Crystal  Symmetry  Case  Functional  Remark  Result  measured
Cu2GeS2Te  Cm  -  SG4  -  volume 20.3 Å³/atom  -
ferroelectric lithium metaniobate  -  under biaxial strain of +1% in the (0001) plane  r2SCAN meta-GGA  -  strain normal to the (0001) plane -0.554 %  -
calcium mercury fluoride Ca3HgF8  Pm-3m  -  r2SCAN meta-GGA  -  mean electron mass 0.69 m_e  -
intermetallic Pd2AuGaSn  P3m1  -  DFT (PBEsol)  -  volume 18.1 Å³/atom  -
Mo2Si  I4/mcm  +5.4% shear strain between [100] and [001]  DFT-LDA  without LO-TO splitting  top optical phonon 491 cm-1  -
barium copper antimonide BaCu2Sb2  P4/nmm  -  DFT (PBEsol)  -  energy of formation -0.50 eV/atom  -
intermetallic Ta3Mo2  I4/mmm  -  r2SCAN meta-GGA  without LO-TO splitting  top optical phonon 233 cm-1  -
Fe6Ni3SiGe2  Imm2  -  rev-vdW-DF2  doubtful: it includes the strain energy of another functional's geometry  energy of formation -0.18 eV/atom  -
silver lead bromide AgPbBr3  Pm  (001) biaxial strain, ε∥ = +2.4%, ε⊥ = 0  MACE-MPA-0 (machine-learned potential)  -  energy relative to the unstrained cell 4.897 meV/atom; mean in-plane stress, positive in tension 0.766 GPa  -
Pb4CdSe2Te3  R3m  -  GFN1-xTB (tight binding)  -  lowest optical phonon at the zone centre (negative if imaginary) 40.30 cm⁻¹  -
Na2MgZrS4  P2/m  -  DFT (PBEsol)  -  mean electron mass 0.52 m_e  -
ScZrSnN  P-3m1  on the lattice of ScTiSnN  DFT (PBEsol)  -  resistivity from phonons at 300 K (in the basal plane) 11.00 μΩ cm; resistivity from phonons at 300 K (along c) 33.14 μΩ cm; electron-phonon coupling constant λ 0.238; electrons' mean free path at 300 K 12.01 nm  -
PdGa  Pm-3m  -  HSE06 hybrid DFT  -  volume 14.7 Å³/atom  PdGa (P213): volume 14.68 Å³/atom (295 K, diffraction)
intermetallic HfGa2Al  I4/mmm  -  PET-OMat-S (machine-learned potential)  -  bulk modulus 95 GPa  -
sodium copper aluminum oxide NaCuAl2O4  R-3m  SL with (m, n) = (2, 2)  DFT (PBEsol)  -  volume 9.3 Å³/atom  -
CaRu2Sb2  I4/mmm  on the lattice of LaRu2Sb2  HSEsol  -  density of states within about 0.2 eV of the Fermi level 0.249 states/eV per atom  -